When Cs2SiF6 (Fm-3m) (at 2.5 GPa) is calculated with DFT-PBEsol (remark: without LO-TO splitting), the highest phonon wavenumber at q = 0 (without LO–TO splitting) is 721 cm-1. When Cs2SiF6 (Fm-3m) at ambient pressure is measured, the highest zone-centre phonon is 723 cm⁻¹ (powder, infrared absorption in Nujol mull).
We ran SevenNet-0 (machine-learned potential) on AgKO (P6$_{3}$/mmc) (remark: without LO-TO splitting) and found that its highest phonon wavenumber at q = 0 (without LO–TO splitting) is 186 cm-1.
We ran DFT-PBEsol on TiNb2TaC4 (P2/m) (+3.6% uniaxial strain along [010]) (remark: without LO-TO splitting) and found that its highest phonon wavenumber at q = 0 (without LO–TO splitting) is 719 cm-1.
We ran DFT-PBEsol on Cu$_{2}$GaO$_{4}$Sc (P$\bar{3}$m1) (remark: without LO-TO splitting) and found that its highest phonon wavenumber at q = 0 (without LO–TO splitting) is 744 cm-1.